DFT results

We ran r²SCAN+rVV10 shifted to the HSE06 gap on CsCuHgS2 (space group P2/c) and found that its direct optical absorption onset E_onset at 1 μm⁻¹ is 3.05 eV, its calculated absorption threshold measured from the band-gap energy is 0.45 eV, its direct optical absorption onset E_onset at 10 μm⁻¹ is 3.27 eV, its α_direct at λ = 589 nm is 0.00 per μm and its ideal PCE at 0.5 μm absorber thickness (direct transitions only) is 3.4 %.

We ran r2SCAN on PtIr (space group R-3m) and found that its shear modulus of elasticity is 121 GPa, its modulus of elasticity in tension is 323 GPa, its Poisson's ratio is 0.33, its ρ is 21.8 g/cm³, its bulk modulus of elasticity is 315 GPa and its AU is 0.36. Measurements on Ir0.5Pt0.5 (fcc solid solution, Fm-3m) find a bulk modulus of 321 GPa (300 K, synchrotron XRD in diamond anvil cell).

We ran r2SCAN on ScCaAsO (space group Pmma) and found that its convex hull distance ΔE_hull is 75 meV per atom, its cohesive energy Ec is 5.34 eV atom⁻¹ and its ρ is 3.54 g/cm³.

When the 193Ir Mössbauer effect in In₉Ir₂Sr (space group P6/mmm) is calculated with r2SCAN, the chemical isomer shift of Ir relative to iridium metal is -0.51 mm/s.